DFT results

Q: What does SevenNet-0 (machine-learned potential) give for Co3Pd (Imm2)?
A: The isotropic shear modulus μ (Hill approximation) is 55.54 GPa, the aggregate Young's modulus Y (VRH) is 149.4 GPa, the Hill-averaged Poisson ratio is 0.345, the longitudinal sound speed in the polycrystalline material is 4.940 km/s, the vt (polycrystal) is 2.403 km/s and the Debye temperature (elastic) is 348.9 K.

Task: estimate the PBEsol result for NbTiSi2 (Cmmm) (on the lattice of HfTiSi2).
Answer: density of states within about 0.2 eV of the Fermi energy 0.634 states/eV per atom

Q: What does LDA give for GaAs (F-43m) (lattice fixed to that of GaP)?
A: The calculated minimum direct band gap is 1.366 eV.
Measurements on unstrained GaAs (zincblende, F-43m) find a band gap of 1.4 eV.

Q: What does LDA give for ordered Si0.5Ge0.25Sn0.25 (Pmm2) (shear strain of +4.5% between the [100] and [001] directions)?
A: The strain-induced change in total energy is 8.188 meV/atom and the shear stress σs is 2.480 GPa.

Q: What does HSE06 give for ordered Si0.5Ge0.5 (P3m1)?
A: The calculated minimum direct band gap is 1.527 eV.

Task: estimate the LDA result for CoPdNi2Ge4 (Pm) (lattice fixed to that of PtPdNi2Ge4).
Answer: calculated band gap 0.0 eV

Q: What does PBEsol give for cubic perovskite LaAlO3 (-1.5% (110) biaxial strain)?
A: The density ρ is 6.769 g/cm^3, the average nearest-neighbor distance is 2.020 Å, the minimum first-shell distance around La is 2.627 Å, the longest La bond length in the first coordination shell is 2.689 Å and the strain perpendicular to the (110) plane is 0.839 %.
When unstrained LaAlO3 (pseudocubic perovskite, R-3c) is measured, the density is 6.51 g/cm³ (single crystal, 298 K).

Q: What does WC give for a two-dimensional (2D) nanosheet of ordered GeS0.5Se0.5 (ε_biax = +2% in plane)?
A: The valence band maximum below the vacuum level is 4.8 eV.

Task: estimate the PET-MAD-S 1.6 (machine-learned potential) result for GeSi4C5 (R3m) (remark: without LO-TO splitting).
Answer: highest phonon wavenumber at q = 0 (without LO–TO splitting) 906 cm⁻¹

Task: estimate the rev-vdW-DF2 result for CuS2 (Cmcm) (under 20 GPa).
Answer: average volume per atom 13 Å³/atom
As measured, CuS2 (P21) at ambient pressure has a volume of 15.46 Å³/atom (293 K, diffraction).

Task: estimate the r²SCAN result for LaYCo4Cd4As4 (Pm) (on the lattice of LaYCo4Au4As4).
Answer: density of states within about 0.4 eV of the Fermi energy 0.562 states/eV per atom

Task: estimate the PBE result for Ba2TiPbO6 (P4/mmm) (remark: doubtful).
Answer: density of states within about 0.2 eV of the Fermi energy 0.024 states/eV per atom

Task: estimate the PBE+D3(BJ) result for AuBiH4 (Cmmm) (under 1.5 GPa) (remark: doubtful).
Answer: average volume per atom 12 Å³/atom

Q: What does GW (G₀W₀@PBE) give for t-HfO2 (-3% (110) biaxial strain)?
A: The calculated band gap is 6.1 eV.
In the lab, unstrained HfO2 (phase not stated) shows a band gap of 5.5 eV (approximate).

Task: estimate the PBE result for rock-salt LaSb (Fm-3m).
Answer: average volume per atom 35 Å³/atom
As measured, it has a volume of 34.35 Å³/atom (diffraction).

Q: What does PBEsol give for M'-LuTaO4 (P2/c) (ε = +1.5% along [010], all other strain components zero)?
A: The me* is 1.90 m0.